## Mg3AgGa2Al3 [P-62m]
PBEsol results
enthalpy of formation: -0.14 eV atom⁻¹

## NaCaScF6 [P3]
LDA results
enthalpy of formation: -3.95 eV atom⁻¹

## ordered MgSn0.5Ge0.5O3 [C2/m]
r2SCAN results
remark: without LO-TO splitting
highest optical phonon frequency at Γ: 715 cm-1

## ZrTiGe2Si2 [C2/m]
AM05 results
electronic DOS in a window of about ±0.2 eV centered on the Fermi energy: 0.587 states/eV per atom

## titanium monosilicide (TiSi) [P21/m]
PBEsol results
electronic DOS in a window of about ±0.4 eV centered on the Fermi energy: 0.458 states/eV per atom

## Sc4Au4Cu3Ag [I4mm]
HISS results
V/N: 17.2 Å3/atom

## SnPbGe3Si3 [Pm]
LDA results
electronic DOS in a window of about ±0.4 eV centered on the Fermi energy: 0.069 states/eV per atom

## In3GaAl3As7 [R3m]
r2SCAN results
lowest zone-center optical phonon frequency (negative if imaginary): 30.38 cm-1
isotropic average of the lattice thermal conductivity tensor at room temperature: 17.07 W/m·K
κ_L perpendicular to c at room temperature: 20.68 W/m·K
lattice thermal conductivity parallel to c (300 K): 9.841 W/m·K
average lattice thermal conductivity of the isotopically pure crystal at room temperature: 17.13 W/m·K

## hR24-tungsten triboride
vdW-DF3-opt1 results
enthalpy of formation: -0.30 eV atom⁻¹

## ZrGaAl2 [I4/mmm], at 10 GPa
WC results
electronic DOS in a window of about ±0.2 eV centered on the Fermi energy: 0.301 states/eV per atom
average v_F: 6.710 10⁵ m/s

## Ti3Ni2Zn3 [P-62m]
HSE06 results
calculated energy gap: 0.00 eV

## LaRuIrGa2 [I-4m2]
PET-OMat-S (machine-learned potential) results
compression modulus: 114 GPa

## CdIn2GeN4 [I-42m]
r2SCAN results
hole effective mass (harmonic mean over directions): 0.161 m_e

## HfTaCS [P-6m2]
PBEsol results
enthalpy of formation: -1.15 eV atom⁻¹

## CdZn3SnO6 [R3m]
r2SCAN results
remark: without LO-TO splitting
highest optical phonon frequency at Γ: 619 cm-1

## Cs4TlI4Cl [I4]
PBEsol results
modulus of rigidity (Hill average): 4.63 GPa
VRH Young's modulus: 12.16 GPa
c11: 24.62 GPa
c12: 7.06 GPa
c13: 2.84 GPa
c33: 23.35 GPa

## LaZnGa [Imm2]
HSE06 results
electronic DOS in a window of about ±0.2 eV centered on the Fermi energy: 0.407 states/eV per atom

## pyrite-type GeN2 [Pa-3]
PBEsol results
lattice parameter a: 4.687 Å
density: 6.493 g/cm³
mean distance to the closest neighbouring atom: 1.630 Å
avg. NN distance (N): 1.436 Å
experiment: a = 4.67 Å

## RbCl2 [C2/m], on the lattice of CsCl2
HSE06 results
remark: without LO-TO splitting
highest optical phonon frequency at Γ: 456 cm-1

## CaMg2Se3 [Immm]
LDA results
remark: doubtful: it includes the strain energy of another functional's geometry
enthalpy of formation: -1.53 eV atom⁻¹

## LiLu2RuO6 [P21/c]
PET-OMat-S (machine-learned potential) results
V/N: 11.0 Å3/atom

## BaAgN2 [P4/mmm]
HSE06 results
electronic DOS in a window of about ±0.2 eV centered on the Fermi energy: 0.553 states/eV per atom
average v_F: 3.314 10⁵ m/s

## Zr3InN [Pm-3m]
HISS results
calculated energy gap: 0.00 eV

## SnPbSeTe [Pmm2]
PBEsol results
enthalpy of formation: -0.37 eV atom⁻¹